C18H18N4NiO6 (P-1): calculated and measured properties

Volume: calculated: r²SCAN+rVV10 9.19 Å³/atom | measured: 9.58 Å³/atom (295 K, diffraction)